When MgZnInSn (P3m1) is calculated with optB86b-vdW, the average volume per atom is 24.4 Å^3/atom.
When HgGaAlSeTe<sub>3</sub> (P1) is calculated with mBEEF, the average volume per atom is 31.9 Å^3/atom.
We ran optB88-vdW on YFe2Ga2C (P4/mmm) and found that its average volume per atom is 13.7 Å^3/atom.
When BaPbCu<sub>4</sub>O<sub>6</sub> (C2/m) is calculated with GGA-PBEsol, the average volume per atom is 14.1 Å^3/atom.
When LaGa6Si (P4/mmm) is calculated with BEEF-vdW, the average volume per atom is 20.6 Å^3/atom.
We ran HSE on Y<sub>3</sub>N<sub>2</sub> (P-3m1) and found that its average volume per atom is 18.3 Å^3/atom.
When Sr<sub>4</sub>Te<sub>3</sub>S (Pm-3m) is calculated with r²SCAN, the average volume per atom is 35.5 Å^3/atom.
When Li<sub>3</sub>NbO<sub>4</sub> (C2/m) is calculated with HISS, the average volume per atom is 9.2 Å^3/atom. Experimentally, Li3NbO4 (C2/m) has a volume of 9.48 Å³/atom (300 K, diffraction).
We ran SOGGA on TiFeIrGa (F-43m) and found that its average volume per atom is 12.9 Å^3/atom.
When Heusler TiRu<sub>2</sub>Ga (Fm-3m) is calculated with HSE, the average volume per atom is 13.8 Å^3/atom.
We ran HSE06+D3(BJ) on AgAuS2 (C2/m) (+2% uniaxial strain along [100]) and found that its average volume per atom is 19.9 Å^3/atom.
When Li7Sb (P-6m2) is calculated with LDA, the average volume per atom is 17.7 Å^3/atom.
We ran HSE06+D3(BJ) on tetradymite-type Bi<sub>2</sub>Te<sub>2</sub>Se (under uniaxial strain of +3% in the [1-100] direction) and found that its average volume per atom is 30.9 Å^3/atom.
When TaGaSeCl<sub>4</sub> (C2) (under uniaxial strain of -3% in the [100] direction) is calculated with r2SCAN+rVV10, the average volume per atom is 26.0 Å^3/atom.
When KTaO3 (Pm-3m) (+1.2% uniaxial strain along [001]) is calculated with LAK, the average volume per atom is 13.0 Å^3/atom. Measurements on unstrained KTaO3 (Pm-3m) find a volume of 12.69 Å³/atom (298 K, diffraction).
We ran GGA-PBEsol on SnTi<sub>3</sub>CGe<sub>3</sub> (P3m1) and found that its average volume per atom is 18.1 Å^3/atom.
When In<sub>2</sub>Ga<sub>3</sub>As<sub>4</sub>Sb (Cm) is calculated with LDA, the average volume per atom is 25.4 Å^3/atom.
When half-Heusler NbIrGe (under uniaxial strain of +1.5% in the [111] direction) is calculated with PET-OMat-S (machine-learned potential), the average volume per atom is 18.4 Å^3/atom. Measurements on unstrained NbIrGe (Pnma) find a volume of 15.52 Å³/atom (diffraction).
We ran r²SCAN on TiIrZnAl (F-43m) and found that its average volume per atom is 14.3 Å^3/atom.
We ran GFN1-xTB (tight binding) on In<sub>2</sub>Al<sub>3</sub>P<sub>5</sub> (R3m) and found that its average volume per atom is 23.4 Å^3/atom.
When zinc-blende CdSe (F-43m) (-1.2% equibiaxial strain in (110)) is calculated with GGA-PBEsol, the average volume per atom is 27.9 Å^3/atom. Experiment gives unstrained CdSe (P63mc) a volume of 28.05 Å³/atom (diffraction).
We ran PET-MAD-S 1.6 (machine-learned potential) on BaW<sub>2</sub>Se<sub>6</sub> (C2/m) and found that its average volume per atom is 28.8 Å^3/atom.
When Mg<sub>2</sub>Zn<sub>3</sub>S<sub>2</sub>SeTe<sub>2</sub> (Cm) is calculated with PET-OMat-S (machine-learned potential), the average volume per atom is 25.8 Å^3/atom.
When Ag<sub>2</sub>VPO<sub>6</sub> (C2/m) (+1% equibiaxial strain in (010)) is calculated with GGA-PBEsol, the average volume per atom is 12.4 Å^3/atom. Experiment gives unstrained Ag2VPO6 (C2/m) a volume of 12.33 Å³/atom (diffraction).
When Co<sub>3</sub>Ni (Pm-3m) (P = 3 GPa) is calculated with r²SCAN, the average volume per atom is 10.6 Å^3/atom.
We ran WC on AgNa<sub>2</sub>LaI<sub>6</sub> (R3) and found that its average volume per atom is 37.9 Å^3/atom.
When RuIr<sub>2</sub> (P-3m1) is calculated with HSE, the average volume per atom is 13.7 Å^3/atom.
When half-Heusler TiPtSn is calculated with GAM, the average volume per atom is 20.6 Å^3/atom. When it is measured, the volume is 19.48 Å³/atom (diffraction).
When SnGe<sub>2</sub>Si<sub>5</sub> (P-42m) (under uniaxial strain of +2% in the [001] direction) is calculated with GFN1-xTB (tight binding), the average volume per atom is 23.8 Å^3/atom.
We ran PET-OMat-S (machine-learned potential) on BaCaIrAgN (Imma) (-0.5% biaxial strain in the (001) plane) and found that its average volume per atom is 23.0 Å^3/atom.
When CuPt<sub>4</sub> (I4/m) (-0.8% equibiaxial strain in (001)) is calculated with PET-MAD-S 1.6 (machine-learned potential), the average volume per atom is 14.6 Å^3/atom.
We ran HSE on CaZnO<sub>2</sub> (R-3m) and found that its average volume per atom is 16.3 Å^3/atom.